ZnGaInO₄ (R3m, No. 160) | PBE+D3 | calculated minimum direct energy gap 1.135 eV [experiment: ZnGaInO4 (R-3m): band gap = 3.27 eV (powder, optical gap)]